Simulation summary

Lu2Mn2O7 (Fd-3m), ion: Cu, by: interstitial, directions: 1 by a search for hops corrected in HSE06 (with a learned potential, which alone relaxed some or all structures) → copper interstitial migration energy along the most favorable pathway (HSE06) 1.97 eV
NaHg2 (P6/mmm), compare: elements by PBEsol → volume V from the PBE functional revised for solids (PBEsol) 23.35 Å³ per atom, E$_{form}$ at the PBEsol level -0.265 eV atom⁻¹ [measured: volume 23.58 Å³/atom (diffraction), formation enthalpy -18.7 kcal/mol (298 K)]
Rh$_{2}$Te$_{3}$ (R-3c) by r2SCAN → V/N 23.2 Å³ per atom
SrSnF$_{6}$ (R-3) by r2SCAN → self-trapping energy E$_{ST}$ of a hole 1.92 eV, energy of the self-trapped hole level above the valence band maximum 4.60 eV
LiCuO (I4/mmm) by PBEsol → V/N 11.2 Å³ per atom [measured: volume 11.50 Å³/atom (diffraction)]
(NH4)4Rb4NaCd6InF24 (P-1) by r2SCAN+rVV10 → calculated electronic band gap 3.93 eV
(112)-oriented IrGe$_{2}$ surface (I4$_{1}$/acd) by r2SCAN → vacuum work function 4.72 eV
Re$_{5}$B$_{6}$ (P6$_{3}$/mmc) by r2SCAN → shear modulus μ 262 GPa, E-modulus 634 GPa
ZrAuIn (F-43m) by HSE06 → calculated lowest direct bandgap 0.88 eV, calculated band gap in the presence of spin-orbit coupling 0.58 eV
Ca$_{4}$Bi$_{2}$O (Pnma) by r2SCAN → magnetic moment 0.00 μB/atom
(101)-oriented Pr$_{3}$Sm$_{2}$Ge$_{3}$ surface (P4/m) by r2SCAN → surface energy 0.93 J m-2
Fe$_{2}$OsIr (Fm-3m) by r2SCAN → V/N 13.2 Å³ per atom